Calculated properties

Calculations on TaWMo (Fmm2) (+0.8% biaxial strain in the (001) plane) with LDA yield a longest center-to-vertex distance in the W coordination polyhedron of 2.776 Å and a relative change in the (001) interplanar spacing of -0.733 %.

Calculations on Li2AuSb (F-43m, no. 216) (+0.8% uniaxial strain parallel to [111]) with r2SCAN yield a lattice parameter a of 6.555 Å, a density ρ of 7.843 g/cc, a mean nearest-neighbour distance of 2.831 Å, a minimum distance from Au to its nearest neighbors of 2.829 Å, a longest center-to-vertex distance in the Au coordination polyhedron of 2.868 Å and a mean lateral strain ε_lat of -0.147 %. When unstrained Li2AuSb (ordered Zintl phase, F-43m) is measured, a = 6.441 Å.

Calculations on Yb2Ti2O7 (Fd-3m, no. 227) (ε_biax = +1.5% in the (001) plane) with HSEsol (remark: 4f levels left out) yield a calculated Eg^dir of 3.979 eV.

Calculations on TiMo2NiSi4 (Pm, no. 6) with SevenNet-0 (machine-learned potential) (remark: doubtful: it relaxed to a cell whose proportions differ from the given one's by over 8%) yield an E_form of -0.56 eV atom⁻¹.

Calculations on Ti4CN3 (Cmmm, no. 65) (ε_biax = -1% in the (100) plane) with PBE yield a mean density of states in a window of roughly ±0.2 eV centred on EF of 0.360 states/eV per atom, a strain energy of 3.738 meV per atom and a mean in-plane stress σ∥ (positive = tensile) of -6.131 GPa.

With SevenNet-l3i5 (machine-learned potential), we obtain for zinc-blende GaSb (F-43m) (-2% biaxial strain in the (001) plane) (remark: without LO-TO splitting) a highest optical phonon frequency at Γ of 181 cm^-1. Experiment gives GaSb (F-43m) a highest zone-centre phonon of 226 cm⁻¹ (by Raman scattering, on a bulk sample).

With HSE06, we obtain for 1T-HfS2 (P-3m1) a calculated Eg^dir of 2.713 eV.

Calculations on HfTaSi2 (Pmmm, no. 47) with PET-MAD-S 1.6 (machine-learned potential) yield a bulk modulus of 139 GPa.

With r2SCAN, we obtain for ordered InP0.875As0.125 (Cm, no. 8) (ε_biax = -1% in the (010) plane) a harmonic mean of the directional hole effective masses of 0.161 m0, a strain energy of 2.270 meV per atom and a mean in-plane stress σ∥ (positive = tensile) of -1.363 GPa.

Calculations on Sr2HfPbO6 (Pmm2, no. 25) with MACE-MPA-0 (machine-learned potential) yield a volume of 15.1 A^3/atom.

Calculations on TiBiO3 (Pm-3m, no. 221) with PBE yield a mean density of states in a window of roughly ±0.2 eV centred on EF of 0.490 states/eV per atom, a spin polarization near the Fermi level of 5.60 %, a largest single-site spin moment (m_max) of 0.135 μ_B, a G_VRH of 43.86 GPa, an E_Hill of 121.5 GPa and an elastic tensor component C11 of 272.1 GPa.

Calculations on an isolated sheet of ZnSnO2 with PBEsol yield an E_vac − E_VBM of 5.09 eV.

With SevenNet-l3i5 (machine-learned potential), we obtain for Cr3Co3Ir2 (P-6m2, no. 187) an elastic tensor component C11 of 274.0 GPa, an elastic tensor component C12 of 296.2 GPa, an elastic tensor component C13 of 226.2 GPa, an elastic tensor component C33 of 545.8 GPa and an elastic tensor component C44 of 60.37 GPa.

Calculations on ordered Mg0.125Zn0.875O (C2/m, no. 12) (ε_biax = +1% in the (001) plane) with PBEsol yield a strain energy of 1.454 meV per atom and a mean in-plane stress σ∥ (positive = tensile) of 2.556 GPa.

Calculations on Li7NbO6 (R3, no. 146) (+3% biaxial (10-10) strain at constant perpendicular cell length) with PBEsol (remark: doubtful) yield an effective mass of electrons of 2.48 m0.

With PET-OMat-S (machine-learned potential), we obtain for berlinite (AlPO4) (P3_221, no. 154) a volume of 13.7 A^3/atom. In experiments on AlPO4 (P3221), the volume is 12.86 Å³/atom (diffraction).

Calculations on Ba4Sn3PbO12 (Im-3m, no. 229) with SevenNet-0 (machine-learned potential) yield a G_VRH of 75.20 GPa, an E_Hill of 187.6 GPa, an elastic tensor component C11 of 229.9 GPa, an elastic tensor component C12 of 70.74 GPa, an elastic tensor component C44 of 72.40 GPa and a polycrystalline Poisson's ratio ν (Hill average) of 0.247.

Calculations on Al2Ge4O11 (P-1, no. 2) (-0.5% uniaxial strain parallel to [010]) with r2SCAN+D3(BJ) yield a volume of 13.4 A^3/atom.

With PW91, we obtain for GeScSbSe4 (I-4m2) a calculated bandgap energy of 0.00 eV.

With PBEsol, we obtain for AgHP2O6 (R32) a density ρ of 5.567 g/cc, a mean nearest-neighbour distance of 1.768 Å, a lattice parameter a of 4.745 Å, a c of 12.24 Å and a mean bond length between the Ag site and its 3 nearest neighbours of 2.083 Å.

Calculations on GaInAsBi (P3m1, no. 156) (ε_biax = -1% in the (11-20) plane) with PET-OMat-S (machine-learned potential) yield a strain energy of 1.541 meV per atom and a mean in-plane stress σ∥ (positive = tensile) of -0.786 GPa.

With HSE06, we obtain for MgCdZn2O4 (P3m1, no. 156) a calculated bandgap energy of 1.85 eV.

With PBEsol, we obtain for ordered Si0.5Ge0.5 (P3m1, no. 156) (pressure: 2 GPa) a volume of 20.9 A^3/atom.

Calculations on GaBSb2 (P-4m2, no. 115) with PBE yield a volume of 23.8 A^3/atom.

With revTPSS, we obtain for Nb2GeS (Imm2, no. 44) (remark: doubtful: it includes the strain energy of another functional's geometry) an E_form of -0.75 eV atom⁻¹.

Calculations on YInO3 (R3c, no. 161) with HSE06 yield a calculated Eg^dir of 4.253 eV.

With HSE06@PBE, we obtain for an isolated sheet of HgSbSeS2 a calculated Eg^dir of 1.901 eV.

Calculations on BiScO3 (R3c, no. 161) (ε_biax = -1% in the (0001) plane) with GW (G0W0 from PBEsol) yield a calculated bandgap energy of 4.03 eV.

With PBE, we obtain for ZrTaC2 (P4/mmm, no. 123) a mean density of states in a window of roughly ±0.4 eV centred on EF of 0.274 states/eV per atom.

Calculations on ZnFe2Se4 (Fd-3m, no. 227) with LDA yield a mean density of states in a window of roughly ±0.4 eV centred on EF of 0.986 states/eV per atom, a spin polarization near the Fermi level of -67.28 % and a largest single-site spin moment (m_max) of 1.072 μ_B.

Calculations on O3-NaCoO2 (R-3m, no. 166) (+1% uniaxial strain parallel to [1-100]) with TASK (remark: doubtful: the result may have an error that comes from the set-up or the analysis) yield an effective mass of electrons of 1.45 m0.

With rev-vdW-DF2, we obtain for WMo3S2Te6 (Imm2) an effective mass of electrons of 0.50 m0.